* Pb3ZnS4 (R-3m): r²SCAN ΔHf -0.63 eV/atom
* C4H3BrN2 (P21/c), at 2 GPa: r2SCAN+D3(BJ) volume per atom 10.8 Å^3/atom; vs measured: C4H3BrN2 (P21/c) at ambient pressure: volume = 12.61 Å³/atom (193 K, diffraction)
* HfZrAsP (P-6m2): PBEsol near-Fermi-level density of states (DOS, window half-width ≈ 0.2 eV) 0.244 states/eV per atom, arithmetic mean of the Voigt and Reuss shear moduli 84.30 GPa, Young's modulus E in the Hill approximation 211.3 GPa, elastic stiffness c11 214.3 GPa, elastic stiffness c12 95.84 GPa, elastic stiffness c13 105.3 GPa
* Sr2Au3ZnGa4 (P-4m2): PBEsol ΔHf -0.56 eV/atom
* MgZn3S3Te (P3m1), +4.5% shear strain between [0001] and [1-100]: PBEsol calculated bandgap 0.33 eV
* Ba3Cr2O8 (R-3m), +1.5% biaxial strain in the (10-10) plane: r²SCAN (remark: doubtful: the cells may differ in a second way, such as a distortion that only some of them made, so their differences needn't come from the stated change) highest spin moment of any atom 0.752 μ_B, energy difference ΔE with respect to the unstrained lattice -3.113 meV per atom
* AlB2-type HfB2 (P6/mmm), +1% uniaxial strain along [1-100]: r2SCAN-L calculated bandgap 0.00 eV; vs measured: unstrained HfB2 (P6/mmm): band gap = 0 eV (a metal, no gap)
* layered hexagonal MgMoN2: PBEsol median optical transition energy 4.672 eV
* Cd3InTa2Pd18 (I4mm): PET-OMAD-S (machine-learned potential) lowest optical phonon frequency at Γ (imaginary shown as negative) 60.28 cm^-1
* ZrHf2GeO8 (Cm): HSE06 calculated bandgap 5.43 eV
* NbRu3 (I4/mmm): PBEsol near-Fermi-level density of states (DOS, window half-width ≈ 0.2 eV) 1.050 states/eV per atom, ⟨vF⟩ 4.444 10⁵ m/s
* C17H22B10 (P-1), at 0.5 GPa: PET-OMAD-S+D3(BJ) (machine-learned potential) volume per atom 8.4 Å^3/atom; vs measured: C17H22B10 (P-1) at ambient pressure: volume = 9.63 Å³/atom (293 K, diffraction)
* BeTiIrAl (F-43m): r²SCAN volume per atom 13.3 Å^3/atom
* Pt2NiCu3 (C2/m): r²SCAN incompressibility 210 GPa
* C11H7N (P21), +0.75% biaxial strain in the (001) plane: r2SCAN50 calculated direct band gap 5.796 eV
* 1T-VTe2 (P-3m1), spins ferromagnetic: HSE06+D3(BJ) calculated bandgap 0.00 eV
* Rb4Te3Se (Pm), -3% biaxial strain in the (001) plane: PBEsol volume per atom 35.3 Å^3/atom
* Zr3S4Te2 (P-3m1): r2SCAN+D3(BJ) (remark: doubtful) c lattice constant 18.59 angstrom
* Cu2SiSe3 (Cc): MS1 median optical transition energy 3.921 eV
* HfWZr2C4 (R-3m): N12 near-Fermi-level density of states (DOS, window half-width ≈ 0.2 eV) 0.232 states/eV per atom
* MnPtO4 (C2/m): SevenNet-l3i5+D3(BJ) (machine-learned potential) volume per atom 10.9 Å^3/atom
* Rb2PdH6 (Fm-3m): PBEsol+DMFT highest long-lived on-site d-electron moment in the paramagnetic (PM) phase 0.020 μ_B, max. instantaneous d moment 0.834 μ_B
* Nb2Co3Al3 (P4mm), +2.25% uniaxial strain along [110]: PET-MAD-S 1.6 (machine-learned potential) volume per atom 13.7 Å^3/atom
* NiSnCl6 (R-3): r²SCAN volume per atom 22.4 Å^3/atom
* H4Pb2CuO4Br2 (P4mm): SCAN highest spin moment of any atom 0.688 μ_B
* LaPd6Pb (P4/mmm): r²SCAN near-Fermi-level density of states (DOS, window half-width ≈ 0.2 eV) 0.246 states/eV per atom, arithmetic mean of the Voigt and Reuss shear moduli 45.51 GPa, Young's modulus E in the Hill approximation 122.3 GPa, elastic stiffness c11 180.1 GPa, elastic stiffness c12 99.47 GPa, elastic stiffness c13 108.3 GPa
* TaMoCN (P3m1), +1% biaxial strain in the (0001) plane, other dimensions held: PBEsol near-Fermi-level density of states (DOS, window half-width ≈ 0.4 eV) 0.413 states/eV per atom, energy difference ΔE with respect to the unstrained lattice 5.105 meV per atom, mean biaxial stress (tension positive) 7.776 GPa
* CaRu4Sb12 (Im-3): PBEsol incompressibility 96 GPa
* La9Ni2Sn3 (P-3m1): PET-OMat-S (machine-learned potential) ΔHf -0.42 eV/atom
* Y7Ir2Te2 (Imm2), +1.5% biaxial strain in the (010) plane: MGGAC calculated bandgap 0.00 eV
* Sr2Ag2PSb (P-6m2), +1.5% biaxial strain in the (10-10) plane: r²SCAN volume per atom 26.6 Å^3/atom
* NaSr2Pb2B3N6 (Fmmm): AM05 volume per atom 15.2 Å^3/atom